- L12 Pt3Cu: PBE volume 14.8 A^3/atom
- NaLaZr2O6 (Imm2): r2SCAN volume 13.5 A^3/atom
- trigonal selenium (P3121): r2SCAN volume 29.0 A^3/atom [measured: volume = 27.26 Å³/atom (diffraction)]
- ZnCdMg2O4 (Pm): PET-MAD-S 1.6 (machine-learned potential) volume 12.8 A^3/atom
- InAlPSb (Pmm2): optB88-vdW volume 28.3 A^3/atom
- natisite-type lithium titanium silicate, +0.75% biaxial strain parallel to (001): PBEsol volume 10.1 A^3/atom
- SnHfCa2O6 (I4/m): MACE-MPA-0 (machine-learned potential) volume 13.1 A^3/atom
- cadmoselite (cadmium selenide), +3% [0001] uniaxial strain: LAK volume 30.9 A^3/atom [measured: unstrained CdSe (P63mc): volume = 28.05 Å³/atom (diffraction)]
- FeAsS (P21/c): r2SCAN volume 14.2 A^3/atom [measured: volume = 14.62 Å³/atom (diffraction)]
- zirconium tetraiodide (P2/c), +2.4% [100] uniaxial strain: LDA volume 38.6 A^3/atom
- LuGdRu2C4 (Pmma): PBE+U volume 13.6 A^3/atom
- Co3Sr2BaO6 (C2): revPBE volume 16.0 A^3/atom
- nitinol (P-6m2), P = 7.5 GPa: PBEsol volume 12.5 A^3/atom [measured: TiNi (P21/m) at ambient pressure: volume = 13.68 Å³/atom (diffraction)]
- SbTe4 (P4/mcc): PET-OMat-S (machine-learned potential) volume 34.1 A^3/atom
- Zr2HfGeO8 (P-4m2): PBE volume 11.3 A^3/atom
- InZr2C MAX phase (P63/mmc): PET-OMat-S (machine-learned potential) volume 18.5 A^3/atom
- Pd6FeCr (I4mm): SevenNet-0 (machine-learned potential) volume 14.8 A^3/atom
- PbAgLaSb (P4/nmm), +1.5% biaxial strain parallel to (110): PET-OMAD-S (machine-learned potential) volume 26.5 A^3/atom
- barium titanate (Pm-3m): PET-OMat-S (machine-learned potential) volume 13.1 A^3/atom [measured: volume = 12.89 Å³/atom (diffraction)]
- β-indium monoselenide, +1% biaxial strain parallel to (0001): MACE-MPA-0+D3(BJ) (machine-learned potential) volume 30.8 A^3/atom
- ScBN2 (Cmm2): rev-vdW-DF2 volume 13.3 A^3/atom
- NbHfSi2O8 (P2), -2.4% [100] uniaxial strain: PET-OMAD-S (machine-learned potential) volume 10.6 A^3/atom
- wurtzite gallium antimonide, P = 2 GPa: WC volume 27.6 A^3/atom
- NbWO4 (Cmmm), +3.6% biaxial strain in the (001) plane: PBEsol volume 11.9 A^3/atom